{"compound": "L12 LiAl3(111)", "system": "11.6 Å thin film", "method": "r2SCAN", "E_surf [J m⁻²]": 0.84}
{"compound": "FeNiB2 (iron nickel boride)", "space_group": "Amm2, no. 38", "system": "(010) surface, 5.6 Å thin film", "method": "LDA", "D(E) averaged from about 0.2 eV below to about 0.2 eV above EF [states/eV per atom]": 0.590, "spin polarization near the Fermi level [%]": -25.94, "largest atomic spin magnetic moment [μ_B]": 1.434}
{"compound": "In4TeSeS2", "space_group": "Pm, no. 6", "system": "free-standing 2D crystal, 1L", "method": "r²SCAN+D4", "remark": "doubtful", "conduction band minimum below the vacuum level [eV]": 4.07}
{"compound": "BN", "space_group": "P-6m2", "system": "sheet, 2 layers", "method": "rev-vdW-DF2", "remark": "doubtful", "conduction band minimum below the vacuum level [eV]": 1.65, "experimental value": "BN (cubic, F-43m): electron affinity = -0.3 eV"}
{"compound": "Ga5As4Sb", "space_group": "Cm", "system": "neutral Ga vacancy (site 1 of 5), 30-atom cell", "method": "LDA", "remark": "doubtful: the moment doesn't fit the electron count, so bands are partly filled on this k-mesh", "net spin magnetic moment per cell [μ_B]": 0.556, "largest atomic spin magnetic moment [μ_B]": 0.066}
{"compound": "C", "space_group": "R-3m, no. 166", "system": "free-standing 2D crystal, 2 ML", "method": "r²SCAN+rVV10", "remark": "doubtful", "vacuum work function [eV]": 4.30, "experimental value": "C (graphene monolayer, P63/mmc): work function = 4.65 eV (monolayer, ultraviolet photoemission spectroscopy)"}
{"compound": "MoN (molybdenum nitride)", "space_group": "P6_3/mmc, no. 194", "system": "S_N center, substitution level 1/16", "method": "PBE", "substitution energy [eV]": 1.89}
{"compound": "La-Bi-Pb compound LaBi2Pb", "space_group": "P4/mmm, no. 123", "method": "PBEsol", "D(E) averaged from about 0.4 eV below to about 0.4 eV above EF [states/eV per atom]": 0.612, "highest phonon frequency at q = 0 for the cell used in the calculation [cm-1]": 110.2}
{"compound": "rocksalt ZrC", "method": "PBE", "D(E) averaged from about 0.2 eV below to about 0.2 eV above EF [states/eV per atom]": 0.154, "Fermi-surface average of vF [10⁵ m/s]": 5.605}
{"compound": "S phase (MgCuAl2)", "method": "PBE", "cell parameter a [Å]": 4.032, "b lattice parameter [Å]": 9.303, "c-axis length [Å]": 7.111, "mass density [g/cm^3]": 3.532, "mean nearest-neighbor separation [Å]": 2.547, "minimum interatomic distance [Å]": 2.513, "experimental value": "a = 4.012, b = 9.265, c = 7.124 Å (diffraction, on the paper's own axes)"}
{"compound": "antifluorite Mg2Ge(111)", "system": "3.7 Å thin film", "method": "PBE", "calculated min. direct gap [eV]": 0.615, "experimental value": "bulk Mg2Ge (antifluorite, Fm-3m): smallest direct gap = 1.64 eV (E0 transition at k = 0, tentative assignment, electroreflectance)"}
{"compound": "SrScSi4 (strontium scandium silicide)", "space_group": "I-4m2, no. 119", "method": "PET-OMat-S (machine-learned potential)", "average volume per atom [A^3/atom]": 20.2}
{"compound": "Cs2SiF6(110)", "space_group": "Fm-3m, no. 225", "system": "9.4 Å thin film", "method": "PET-MAD-S 1.6 (machine-learned potential)", "E_surf [J m⁻²]": 0.21}
{"compound": "4H-NbSe2", "space_group": "P-6m2, no. 187", "system": "free-standing 2D crystal, 2 ML", "method": "PBE+D3(BJ)", "mean nearest-neighbor separation [Å]": 2.592, "vertical height h between the lowest and highest atoms [Å]": 9.499, "average interlayer spacing [Å]": 6.124}
{"compound": "orthorhombic NiGe(001)", "space_group": "Pnma, no. 62", "system": "11.5 Å thin film", "method": "SevenNet-0 (machine-learned potential)", "E_surf [J m⁻²]": 0.96}
{"compound": "In2GaAs2Sb(010)", "space_group": "Cm, no. 8", "system": "8.6 Å thin film", "method": "r2SCAN", "conduction band minimum below the vacuum level [eV]": 3.78}